Calculated properties

1. Sc3Al2N5 in R-3m, No. 166, neutral Al-site vacancy, supercell of 40 atoms: DFT-PBE (remark: doubtful: the moment doesn't fit the electron count, so bands are partly filled on this k-mesh) total spin moment per cell 1.774 μB, highest spin magnetic moment among all atomic sites 0.223 μB
2. CuC2N2S2 in P-1, No. 2, 2D form, thickness of 2 layers: PBE+D3(BJ) (remark: not the ground state) ionization potential (IP) 5.8 eV
3. PbSi2N4 in I-42d, No. 122, In incorporated on the Pb sublattice, 1 out of 4: LAK (remark: doubtful) total spin moment per cell 0.001 μB, highest spin magnetic moment among all atomic sites 0.000 μB
4. BaMg2Tl in Fm-3m, No. 225, (110) facet, 10.8 Å thick film: DFT-r2SCAN (remark: doubtful) electronic density of states near the Fermi level (within about 0.2 eV) 0.608 states/eV per atom
5. PdPtGe in P1, No. 1, In incorporated on the Ge sublattice (site 1 of 3), 1 out of 9: DFT-PBEsol energy of substitution 0.4 eV
6. SnGeSi5C5 in Cm, No. 8: DFT-PBEsol electronic density of states near the Fermi level (within about 0.4 eV) 0.152 states/eV per atom
7. orthorhombic ZnSb in Pbca, (001) surface, 12.3 Å film: HSE06@PBE calculated minimum vertical band gap 1.038 eV
8. trirutile magnesium ditantalate, (001) facet, 18.4 Å thick film: DFT-PBEsol γ_surf 2.3 J m⁻²
9. CsCl-type AgCd, (110) facet, 9.4 Å thick film: DFT-r2SCAN calculated band gap 0.0 eV [observed: bulk AgCd (Pm-3m): band gap 0 eV (metallic, no gap)]
10. LuPd3 in Pm-3m, No. 221, (111) facet, 9.3 Å thick film: DFT-PBEsol electronic density of states near the Fermi level (within about 0.2 eV) 0.586 states/eV per atom
11. HfTi7Si8 in Pm, No. 6, neutral Si-site vacancy (site 8 of 8), supercell of 32 atoms: DFT-PBE electronic density of states near the Fermi level (within about 0.4 eV) 0.544 states/eV per atom
12. Y2TaNbO8 in C2, No. 5: DFT-r2SCAN unit-cell edge length a 7.029 Å, b-axis length 10.98 Å, lattice parameter c 5.076 Å
13. PtNi3Al4 in R3, No. 146, Ga incorporated on the Al sublattice (next to 6 Al, 6 Ni and 1 Pt), x_Ga = 25%: PW91 electronic density of states near the Fermi level (within about 0.4 eV) 0.283 states/eV per atom
14. hexagonal diamond Sn in P63/mmc: PET-OMAD-S (machine-learned potential) volume 35 Å³/atom [observed: Sn (I41/amd): volume 27.05 Å³/atom (diffraction)]
15. Sr2ZnN2 in Fmmm, No. 69: DFT-r2SCAN unit-cell edge length a 5.456 Å, b-axis length 5.457 Å, lattice parameter c 12.81 Å, density ρ 4.678 g/cm^3, mean nearest-neighbour distance 2.116 Å, mean nearest-neighbour (NN) distance of zinc for a coordination number of 2 1.828 Å
16. ThSiS in I4/mmm, No. 139, neutral Si-site vacancy, supercell of 30 atoms: DFT-r2SCAN electronic density of states near the Fermi level (within about 0.4 eV) 0.244 states/eV per atom